Calculated properties

1. Zr5Te4 (I4/m), +1.6% biaxial strain in the (001) plane, other dimensions held: r2SCAN theoretical band gap 0.00 eV
2. Hg2Mg2SSe3 (R3m), -0.75% uniaxial strain along [1-100]: HSE06 V/N 26.9 Å³/atom
3. Mg3Pt3Al2 (Immm): PBEsol heat of formation -0.75 eV atom⁻¹
4. CH3F (P21/c): LDA me* 1.14 m_0
5. BaSbO3 (Pm-3m), at 2 GPa: PET-OMAD-S (machine-learned potential) longitudinal wave velocity of the polycrystalline aggregate 5.784 km/s, polycrystalline transverse sound velocity 3.294 km/s, Debye temperature from elastic constants 443.6 K
6. SrBaNH (Cm), +1% biaxial strain in the (010) plane: r2SCAN strain energy 0.763 meV per atom, mean in-plane stress (negative in compression) 0.728 GPa
7. MoGdO4 (I41/amd): r2SCAN+SOC average DOS within approximately ±0.4 eV of the Fermi level 0.357 states/eV per atom, maximum atom-resolved spin moment 6.749 μB, maximum absolute site-resolved orbital moment m_orb 0.079 μB
8. C4H5NO3 (P212121): SevenNet-0+D3(BJ) (machine-learned potential) V/N 9.1 Å³/atom [experimental value: volume 9.41 Å³/atom (133 K, diffraction)]